First-principles data

At the HSE06@PBE level, ClFLi<sub>2</sub> (space group P4/mmm, No. 123) (+3% [100] uniaxial strain, lateral dimensions fixed) shows a theoretical min. direct gap of 7.882 eV.

According to HSEsol, O<sub>3</sub>Sc<sub>2</sub> (space group Fdd2, No. 43) has a theoretical min. direct gap of 4.589 eV. As measured, O3Sc2 (Ia-3) has a band gap of 6.3 eV.

According to DFT-HSE06, GeMgN<sub>2</sub> (space group P3m1, No. 156) has a theoretical min. direct gap of 1.450 eV. In the lab, GeMgN2 (Pna21) shows a band gap of 4.28 eV (film, optical transmittance).

According to DFT-PBEsol, BiFeO<sub>3</sub> (space group R3c, No. 161) (under 5 GPa pressure) has a theoretical min. direct gap of 0.694 eV.

According to GW (G0W0@PBE), cubic SZn has a theoretical min. direct gap of 3.374 eV. As measured, it has a band gap of 3.54 eV (β, 300 K).

According to GW (G0W0@PBE), CuPt-ordered In<sub>0.5</sub>Al<sub>0.5</sub>P (space group R3m, No. 160) has a theoretical min. direct gap of 2.151 eV. In experiments on In0.5Al0.5P (alloy, F-43m), the smallest direct gap is 2.69 eV (film, 5 K).

At the DFT (LDA) level, ordered Ge<sub>0.25</sub>Si<sub>0.75</sub> (space group P2/m, No. 10) shows a theoretical min. direct gap of 0.491 eV.

At the PBE0@PBE level, antifluorite Rb2Se (space group Fm-3m) (+0.8% biaxial strain in the (110) plane) shows a theoretical min. direct gap of 3.563 eV.

According to DFT (LDA), ordered SnS<sub>1.25</sub>Se<sub>0.75</sub> (space group Cm, No. 8) (under 1 GPa pressure) has a theoretical min. direct gap of 0.550 eV. Experimentally, SnS1.25Se0.75 (alloy, P-3m1) at ambient pressure has an optical gap of 1.71 eV (300 K, piezoreflectance).

At the DFT-HSE06 level, Ge<sub>4</sub>SSnTe<sub>4</sub> (space group R3m, No. 160) shows a theoretical min. direct gap of 1.097 eV.

According to HSE06@PBE, HfO<sub>3</sub>Zn (space group R3c, No. 161) has a theoretical min. direct gap of 5.440 eV.

At the GW (G0W0@PBE) level, 4H-CSi (-1.2% isotropic strain within the (0001) plane) shows a theoretical min. direct gap of 4.282 eV. Experiment gives unstrained CSi (cubic, F-43m) a smallest direct gap of 6.0 eV (300 K).

According to HSE06@PBE, ordered Al<sub>0.75</sub>Ga<sub>0.25</sub>P (space group P-43m, No. 215) (-0.75% uniaxial strain parallel to [001]) has a theoretical min. direct gap of 2.238 eV.

At the HSE06@PBE level, CaF<sub>4</sub>Ge (space group P4/nmm, No. 129) shows a theoretical min. direct gap of 5.322 eV.

At the PBE+D3(BJ) level, Hg6Si2O7 (space group C2/m) (-2% biaxial strain in the (010) plane) shows a theoretical min. direct gap of 1.906 eV.

According to DFT-PBE, NbO<sub>5</sub>Ta (space group Pmc2<sub>1</sub>, No. 26) has a theoretical min. direct gap of 2.774 eV.

At the HSE06@PBE level, C<sub>2</sub>Si (space group P-3m1, No. 164) shows a theoretical min. direct gap of 3.089 eV.

According to r2SCAN+rVV10, 2H-WSe2 (space group P63/mmc) (+2.4% biaxial strain in the (0001) plane) has a theoretical min. direct gap of 1.333 eV. Measurements on WSe2 (P63/mmc) find a smallest direct gap of 1.69 eV (as the energy of the A exciton, extrapolated to 0 K, by reflectance contrast spectroscopy, on a flake 20 nm thick).

According to HSE06@PBE, O<sub>6</sub>PbSn<sub>2</sub>Sr (space group P4/mmm, No. 123) has a theoretical min. direct gap of 3.641 eV.

At the HSE06@PBE level, TaSbO5 (space group I4mm) shows a theoretical min. direct gap of 3.865 eV.

At the DFT-r2SCAN level, TlReS4 (space group I41/amd) (on the lattice of CsReS4) shows a theoretical min. direct gap of 1.413 eV.

At the PBE0@PBE level, HfN<sub>8</sub>Si<sub>5</sub> (space group I-4, No. 82) shows a theoretical min. direct gap of 5.433 eV.

At the GW (G0W0@LDA) level, 1T-HfS<sub>2</sub> shows a theoretical min. direct gap of 2.837 eV.

According to HSE03, Na<sub>2</sub>NbO<sub>6</sub>Ta (space group R-3, No. 148) has a theoretical min. direct gap of 3.458 eV.

According to DFT-HSE06, Ga<sub>2</sub>InN<sub>3</sub> (space group P3m1, No. 156) has a theoretical min. direct gap of 1.591 eV.

At the DFT-HSE06 level, a two-dimensional (2D) nanosheet of BiSbSe<sub>2</sub>Te shows a theoretical min. direct gap of 1.578 eV.

According to DFT-HSE06, HgP<sub>6</sub>Sn<sub>3</sub>Zn<sub>2</sub> (space group P-4m2, No. 115) (-3% isotropic strain within the (001) plane) has a theoretical min. direct gap of 0.898 eV.

According to GLLB-SC, MgS<sub>6</sub>Zn<sub>5</sub> (space group Cm, No. 8) (under 8 GPa pressure) has a theoretical min. direct gap of 4.289 eV.

According to HSE06@PBE, HgNa<sub>2</sub>O<sub>2</sub> (space group I4/mmm, No. 139) (applied [100]–[001] shear of +1.2%) has a theoretical min. direct gap of 3.278 eV.

According to HSE06@PBE, GeO<sub>8</sub>Si<sub>2</sub>Zr (space group Pm, No. 6) has a theoretical min. direct gap of 3.548 eV.

According to PBE0@PBE, CaSe<sub>2</sub> (space group I4/mmm, No. 139) has a theoretical min. direct gap of 2.090 eV.

At the HSEsol level, La2ScInO6 (space group P21/c) (-1.2% biaxial strain in the (001) plane) shows a theoretical min. direct gap of 6.182 eV.